Simulation summary

1. alpha-Zn3P2 (space group P42/nmc): BLYP V/N 20.4 Å³ per atom; vs measured: volume 18.59 Å³/atom (diffraction)
2. Rh2VSn (space group #139): OFR2 V/N 14.9 Å³ per atom; vs measured: volume 15.04 Å³/atom (diffraction)